Simulation summary

When GdBiO3 [P3m1] is calculated with r2SCAN, the enthalpy of formation is -2.44 eV atom⁻¹.
We ran r2SCAN on BaZn₂Ge₂ [I4/mmm] and found that its enthalpy of formation is -0.45 eV atom⁻¹.
We ran r2SCAN on L10 PtZn [P4/mmm] and found that its calculated E_g is 0.00 eV.
When YIr₂Ga₃ [P6/mmm] is calculated with r2SCAN, the V/N is 17.3 A^3/atom.
We ran r2SCAN on ZrPtGe [P6̄2m] and found that its V/N is 17.2 A^3/atom. As measured, ZrPtGe (Pnma) has a volume of 16.91 Å³/atom (295 K, diffraction).
When LuAlO₃ (LuAP) [I4₁/a] is calculated with HSE06, the calculated E_g is 6.34 eV.
When CsNbI₄Cl₂ [C2/m] is calculated with HSEsol, the calculated E_g is 1.61 eV.
We ran r2SCAN+U on Sr₃NiScO₆ [C2/c] and found that its largest local moment is 0.97 μB, its saturation magnetization is 0.08 T and its E(lowest non-FM order) − E(FM) is 1 meV per magnetic atom.
We ran r2SCAN on TaNiGe [Pnma] and found that its enthalpy of formation is -0.45 eV atom⁻¹.
We ran r2SCAN on HfVP [Pnma] and found that its enthalpy of formation is -1.17 eV atom⁻¹.
We ran r2SCAN+U on K₂AgCoF₆ [Fm3̄m] and found that its density ρ is 3.89 g/cm³.
We ran r2SCAN on Co₂Pt [Cmcm] and found that its net magnetization is 1.40 μB/atom.